FLiO<sub>3</sub>W in C2/m; r2SCAN+rVV10; volume 12.5 Å³ per atom
CuMn<sub>7</sub>Si<sub>13</sub> in Cc; DFT (r2SCAN); volume 12.0 Å³ per atom
LiNpO<sub>4</sub> in R-3m; DFT (r2SCAN); volume 11.2 Å³ per atom
P<sub>7</sub>Pd<sub>18</sub>Sb<sub>3</sub>Sr<sub>2</sub> in P3m1; DFT (r2SCAN); volume 18.2 Å³ per atom
Ge<sub>2</sub>N<sub>4</sub>NaY in I-4; DFT (LDA); volume 12.2 Å³ per atom
Re<sub>2</sub>Si in Pnma; DFT (r2SCAN); volume 13.8 Å³ per atom
SbSe<sub>2</sub>Tl in Cm; r2SCAN+rVV10; volume 29.4 Å³ per atom; vs expt.: SbSe2Tl (Cmmm): volume 28.21 Å³/atom (diffraction)
double perovskite Ba<sub>2</sub>LuNbO<sub>6</sub>; DFT (r2SCAN); volume 14.7 Å³ per atom
AlGeNaSe<sub>4</sub> in I222; r2SCAN+rVV10; volume 26.3 Å³ per atom
Al<sub>2</sub>Au<sub>2</sub>Th in P4/nmm; DFT (r2SCAN); volume 20.1 Å³ per atom
AsGe<sub>3</sub>Na<sub>3</sub>P<sub>2</sub> in R3m; DFT (r2SCAN); volume 22.6 Å³ per atom
B<sub>2</sub>H<sub>6</sub>Sr in R-3; DFT (r2SCAN); volume 9.2 Å³ per atom